Computed values

Al₂GaP₃ (Imm2), (010) face, slab thickness = 11.6 Å | DFT (PBE) | computed electronic band gap: 1.25 eV
GaInSe₃ (R3c), (11-20) face, slab thickness = 13.6 Å | DFT (PBE) | computed electronic band gap: 0.59 eV
geikielite (MgTiO3) (R-3) | r2SCAN meta-GGA | computed electronic band gap: 4.06 eV [experiment: band gap = 3.7 eV (geikielite)]
Al₃Cu₂Ni, (10-10)-oriented film, t_film ≈ 7 Å, surface ∥ parent {211}_cubic | r2SCAN meta-GGA | computed electronic band gap: 0.00 eV
Mg₂O₃Zn (P-3m1), (10-10) face, slab thickness = 5.2 Å | HSE06 hybrid DFT | computed electronic band gap: 2.72 eV
ordered W₀.₅Mo₀.₅O₂Br₂ (Pm), 2D sheet, layer count 1 | optB88-vdW | computed electronic band gap: 0.72 eV
S₂Sn (Fd-3m) | HSE06@PBE | computed electronic band gap: 1.94 eV [experiment: S2Sn (CdI2 type, berndtite, P-3m1): band gap = 2.2 eV]
α-quartz SiO2 (P3221), (10-10) surface, 7.1 Å film | PBE+D3(BJ) (remark: doubtful: the cell's symmetry or starting geometry may have kept it from a lower structure) | computed electronic band gap: 2.12 eV [experiment: bulk SiO2 (quartz, P3121): band gap = 9.0 eV (approximate)]
InTe (C2/m), (010) face, slab thickness = 8.8 Å | HSEsol | computed electronic band gap: 1.00 eV [experiment: bulk InTe (I4/mcm): band gap = 0.22 eV (polycrystal, optical absorption)]
zinc blende InP (F-43m), (110) face, slab thickness = 10.5 Å | PBE+D3(BJ) | computed electronic band gap: 1.09 eV [experiment: bulk InP (cubic (-43m), F-43m): band gap = 1.35 eV]
ordered W₀.₅Mo₀.₅Te₂ (C2/m) | HSE06@PBE | computed electronic band gap: 1.01 eV
N₃Ti₂Zr (Immm), (001) face, slab thickness = 13.8 Å | DFT (PBEsol) | computed electronic band gap: 0.00 eV
Al₃As₂N (I-4m2), (100) face, slab thickness = 5.6 Å | revTPSS | computed electronic band gap: 0.00 eV
zinc blende CdTe (F-43m) | SCAN | computed electronic band gap: 0.88 eV [experiment: band gap = 1.47 eV (zinc blende, 298 K)]
monoclinic Ga₂O₃, (100) face, slab thickness = 18.2 Å | DFT (PBE) | computed electronic band gap: 1.98 eV [experiment: bulk Ga2O3 (β, C2/m): optical gap = 4.7 eV (single crystal, (100) face, UV transmission)]
CHf₂N₂Zr (P-3m1), (10-10) face, slab thickness = 5.6 Å | r2SCAN meta-GGA | computed electronic band gap: 0.00 eV
ordered ZrSi₀.₅Ge₁.₅ (Cm) | DFT (PBE) | computed electronic band gap: 0.00 eV
Sc3AlIn2N6 (C2/m) | DFT (PBE) | computed electronic band gap: 0.90 eV
Br₆MgSn₂ (P-31m) | HSE06@PBE | computed electronic band gap: 2.35 eV
CuIn₂S₄ (Fd-3m) | DFT (PBE) | computed electronic band gap: 0.00 eV
L10 FePd, (110) face, slab thickness = 7.7 Å | DFT (PBE) | computed electronic band gap: 0.00 eV
ordered Ga₀.₅Al₀.₅N (P4/mmm), (110) face, slab thickness = 10.3 Å | BLYP | computed electronic band gap: 0.63 eV
Cd₂O₄Si (Pbam), (010) face, slab thickness = 4.9 Å | DFT (PBE) | computed electronic band gap: 0.41 eV
INa₃S (Pm-3m) | HSE06 hybrid DFT | computed electronic band gap: 3.49 eV